| formula | symmetry | system | experiment | theory | remark | result |
|---|---|---|---|---|---|---|
| trigonal YLuO3 | P3m1 | - | - | DFT (PBE) | without LO-TO splitting | ω_max(Γ) 503 cm^-1 |
| cubic PtSe | Fm-3m | - | - | DFT (PBEsol) | - | bulk modulus 155 GPa |
| tetragonal AlScBi2O6 | P4/mmm | - | - | SevenNet-l3i5 (machine-learned potential) | - | lowest ω_opt(Γ) (< 0 if imaginary) -218.7 cm^-1 |
| CoFe2Ni | P4mm | - | - | DFT (LDA) | - | N(E) within ~0.2 eV of E_F 1.080 states/eV per atom; mean carrier speed at the Fermi energy 2.605 10⁵ m/s; near-E_F spin polarization -57.37 %; maximum local spin moment 2.480 Bohr magnetons |
| tetragonal SnNbSr2O6 | P4/m | - | - | MACE-MPA-0 (machine-learned potential) | - | G_H 70.22 GPa; isotropic Young's modulus in the Voigt–Reuss–Hill (VRH) scheme 177.4 GPa; elastic stiffness coefficient c11 198.4 GPa; elastic stiffness coefficient c12 81.43 GPa; elastic stiffness coefficient c13 78.54 GPa; elastic stiffness coefficient c33 254.5 GPa |
| monoclinic TiZrBiLiO6 | Cm | - | - | DFT (PBE) | - | mean distance d_avg of the 4 nearest atoms from the Li site 2.126 Å |
| GeSiN2O | P21 | - | - | GW (G₀W₀@PBEsol) | - | computed band gap 5.75 eV |
| B2 NiAl | Pm-3m | - | - | DFT (r2SCAN) | - | N(E) within ~0.2 eV of E_F 0.406 states/eV per atom; mean carrier speed at the Fermi energy 7.100 10⁵ m/s |
| tetragonal ordered In0.75Ga0.25P | P-4m2 | -1.6% (001) biaxial strain | - | PBE+D3 | - | E(ε) − E(0) 4.063 meV/atom; mean in-plane stress (negative in compression) -1.578 GPa |
| high-temperature LaBO3 | - | uniaxially strained by +2% along [001] | - | PBE+D3 | - | computed minimum direct band gap 4.344 eV |
| GdB6 | Pm-3m | at 2.5 GPa | GdB6 (cubic, CsCl type, Pm-3m) at ambient pressure: a = 4.108 Å; GdB6 (cubic, Pm-3m) at ambient pressure: density 5.31 g/cm³ (298 K) | DFT (PBEsol) | - | length of lattice vector a 4.070 Å; mass density 5.471 g/cm3; mean NN distance 1.814 Å; mean distance d_avg of the 24 nearest atoms from the Gd site 2.989 Å |
| monoclinic In2GeSiO7 | Cm | -1.6% (100) biaxial strain | - | HSE06@PBE | - | computed minimum direct band gap 4.344 eV |
| rhombohedral CuAgBr2 | R3m | uniaxially strained by +2.25% along [0001] | - | GFN1-xTB (tight binding) | - | E(ε) − E(0) 1.539 meV/atom; σ_uniaxial (tensile > 0) 0.816 GPa |
| TlCdI3 | Cmcm | - | - | HSE06@PBE | - | computed band gap 2.85 eV |
| Sc3BSn | Pm-3m | -1% uniaxial strain along [111] | - | DFT (PBEsol) | without LO-TO splitting | ω_max(Γ) 492 cm^-1 |
| cubic GaMn3N | Pm-3m | +0.5% (001) biaxial strain | unstrained GaMn3N (cubic, Pm-3m): ordered moment 2.34 μB (for Mn, 4.2 K) | DFT (LDA) | - | N(E) within ~0.2 eV of E_F 0.726 states/eV per atom; near-E_F spin polarization -26.44 %; maximum local spin moment 0.992 Bohr magnetons |
| tetragonal Hf2CaBaO6 | P4/mmm | - | - | SCAN | - | average electron effective mass 0.49 m₀ |
| Ga2AlP3 | Imm2 | +6.75% shear strain between [001] and [100] | - | HSE06@PBE | - | computed band gap 1.86 eV |
| monoclinic WNbAs2P2 | Cm | uniaxially strained by -3% along [001] | - | DFT (r2SCAN) | - | N(E) within ~0.2 eV of E_F 0.405 states/eV per atom; E(ε) − E(0) 10.59 meV/atom; σ_uniaxial (tensile > 0) -6.842 GPa |
| orthorhombic PtCo3Fe4 | Cmmm | uniaxially strained by -1% along [010] | - | DFT (PBE) | - | total magnetic moment per atom 2.13 μ_B/atom |
| GeTiO4 | P21 | - | - | SevenNet-0 (machine-learned potential) | - | average volume per atom 20.0 Å³/atom |
| Ba2BiTaO6 | Amm2 | - | Ba2BiTaO6 (R-3): band gap 3.2 eV (film, 40 nm, optical absorption) | DFT (PBEsol) | - | computed band gap 0.51 eV |
| tetragonal TiSrO3 | P4mm | external pressure of 20 GPa | TiSrO3 (perovskite): band gap 3.2 eV (n-type anode, band-gap light photon energy) | DFT (LDA) | - | computed band gap 1.93 eV |
| Au3InSb | P2/m | -1.5% uniaxial strain along [001] | - | DFT (PBEsol) | - | N(E) within ~0.2 eV of E_F 0.358 states/eV per atom; σ_uniaxial (tensile > 0) -0.878 GPa |